The (100) surface of β-lead(II) oxide (space group Pbcm) (against: water) was studied in r2SCAN+rVV10, where its ionization potential (semilocal DFT) equals 5.13 eV and its semilocal EA equals 2.75 eV.
Within r2SCAN+rVV10, the (0001) surface of Sn(SO4)(SeO4) (space group P-3) is found to have an ionization potential (semilocal DFT) of 9.85 eV and a semilocal EA of 6.58 eV.
The (001) surface of PbBi5O7(NO3)4F (space group P1) was studied in r2SCAN+rVV10, where its ionization potential (semilocal DFT) equals 8.34 eV and its semilocal EA equals 6.68 eV.
Within r2SCAN+rVV10, the (100) surface of Ge2SiO6 (space group Pnma) (against: GaAs) (remark: about 0.5 eV less on a face of like energy) is found to have an ionization potential (semilocal DFT) of 8.92 eV and a semilocal EA of 4.72 eV.
Within r2SCAN+rVV10, the (20-1) surface of nickel metavanadate (space group C2/m) is found to have an ionization potential (semilocal DFT) of 8.95 eV and a semilocal EA of 7.03 eV.
The (100) surface of tin dioxide (space group Pnma) was studied in r2SCAN+rVV10, where its ionization potential (semilocal DFT) equals 8.33 eV and its semilocal EA equals 6.33 eV. When SnO2 (P42/mnm) is measured, the electron affinity is 4.8 eV. When SnO2 (rutile, P42/mnm) is measured, the ionisation energy is 8.5 eV.
Within r2SCAN+rVV10, the (100) surface of Cs6WO4TeF2 (space group F-43m) (remark: a learned potential puts a cut that couldn't be used 0.06 J/m² lower; the crystal distorts in a learned potential) is found to have an ionization potential (semilocal DFT) of 2.34 eV and a semilocal EA of 0.07 eV.
Within r2SCAN+rVV10, the (110) surface of ZnGaIO6 (space group P4_2nm) (atoms: as cut) is found to have an ionization potential (semilocal DFT) of 8.74 eV and a semilocal EA of 7.36 eV.
Within r2SCAN+rVV10, the (010) surface of ZnSbO3F (space group Cm) is found to have an ionization potential (semilocal DFT) of 7.93 eV and a semilocal EA of 6.40 eV.
The (001) surface of RbLi2Bi2SbTe3Se3 (space group C2/m) was studied in r2SCAN+rVV10, where its ionization potential (semilocal DFT) equals 2.00 eV and its semilocal EA equals 0.79 eV.
Within r2SCAN+rVV10, the (001) surface of AcRhO3 (space group Pnma) (remark: about 1.1 eV less on a face of like energy) is found to have an ionization potential (semilocal DFT) of 4.58 eV and a semilocal EA of 3.88 eV.
The (001) surface of CsMgSiTe3 (space group C2/m) was studied in r2SCAN+rVV10 (remark: edges about 2.4 eV deeper on a face of like energy), where its ionization potential (semilocal DFT) equals 1.83 eV and its semilocal EA equals -0.37 eV.
Within r2SCAN+rVV10, the (001) surface of vanadium pentoxide (space group P4/n) is found to have an ionization potential (semilocal DFT) of 8.64 eV and a semilocal EA of 7.00 eV. Measurements on V2O5 (Pmmn) find an electron affinity of 6.46 eV.
Within r2SCAN+rVV10, the (001) surface of ZrW2O8 (space group P-1) is found to have an ionization potential (semilocal DFT) of 9.02 eV and a semilocal EA of 7.38 eV.
Within r2SCAN+rVV10, the (010) surface of Cd5(SH)S4Br (space group Pmn2_1) is found to have an ionization potential (semilocal DFT) of 7.61 eV and a semilocal EA of 5.85 eV.
The (0001) surface of Na3LuY2(P2S6)3 (space group P1) was studied in r2SCAN+rVV10, where its ionization potential (semilocal DFT) equals 7.06 eV and its semilocal EA equals 4.13 eV.
The (100) surface of InVO2F4 (space group P2/c) was studied in r2SCAN+rVV10, where its ionization potential (semilocal DFT) equals 8.58 eV and its semilocal EA equals 6.51 eV.
The (100) surface of NaCl-type barium oxide was studied in r2SCAN, where its ionization potential (semilocal DFT) equals 3.12 eV and its semilocal EA equals 0.74 eV. Measurements on BaO (Fm-3m) find an ionisation energy of 5 eV (photoemission threshold) and an electron affinity of 1 eV (single crystal, approximate value, optical).
Within r2SCAN+rVV10, the (110) surface of LiAsN2 (space group I-42d) (against: water) (remark: a learned potential puts a cut that couldn't be used 0.29 J/m² lower) is found to have an ionization potential (semilocal DFT) of 6.89 eV and a semilocal EA of 2.83 eV.
The (10-10) surface of LiLa3SiS7 (space group P6_3) (against: water) was studied in r2SCAN+rVV10 (remark: about 1.1 eV less on a face of like energy), where its ionization potential (semilocal DFT) equals 5.92 eV and its semilocal EA equals 3.69 eV.
The (001) surface of Ba2Sr2O(O2)3 (space group Pmma) was studied in r2SCAN+rVV10, where its ionization potential (semilocal DFT) equals 3.46 eV and its semilocal EA equals 0.17 eV.
The (001) surface of Sr4YBi2AlO12 (space group P-1) (against: water) was studied in r2SCAN+rVV10 (remark: from the mean of two faces 1.7 eV apart), where its ionization potential (semilocal DFT) equals 5.18 eV and its semilocal EA equals 3.15 eV.
Within r2SCAN+rVV10, the (100) surface of Y2Sc2C3 (space group I2_13) is found to have an ionization potential (semilocal DFT) of 2.90 eV and a semilocal EA of 2.10 eV.
The (001) surface of ordered Hg0.25Zn2.75GaS4Cl (space group P-4) was studied in r2SCAN+rVV10, where its ionization potential (semilocal DFT) equals 8.22 eV and its semilocal EA equals 6.19 eV.